Calculated properties

| Formula | Space group | System | Functional | Remark | Result | lab value |
|---|---|---|---|---|---|---|
| tetragonal Cu2AlGaS4 | I-4 | -1% (001) biaxial strain | DFT-LDA | - | hole mass (harmonic mean over directions) 0.453 m_e | - |
| antiperovskite Fe3GaN | - | - | r²SCAN | - | lowest optical phonon at the zone centre (negative if imaginary) 157.5 cm⁻¹ | - |
| orthorhombic GeSb2SeTe3 | Imm2 | - | r²SCAN | - | formation energy -0.03 eV/atom | - |
| cubic perovskite strontium zirconate | - | +1% (111) biaxial strain | rigid-ion Morse (force field) | - | volume 14.5 Å³/atom | unstrained SrZrO3 (Pnma): volume 13.79 Å³/atom (diffraction) |
| hexagonal Zr3Si3N8 | P-6 | -1.6% (0001) biaxial strain | PET-MAD-S 1.6 (machine-learned potential) | - | volume 13.2 Å³/atom | - |
| trigonal InAuSb2 | P3m1 | - | r²SCAN | doubtful: it includes the strain energy of another functional's geometry | formation energy 0.02 eV/atom | - |
| FeCuSi2 | Pmn21 | at 6 GPa | PET-OMat-S (machine-learned potential) | - | volume 11.9 Å³/atom | - |
| orthorhombic ScPb2TaO6 | Pmm2 | -1% (001) biaxial strain | HSE | - | calculated band gap 3.54 eV | - |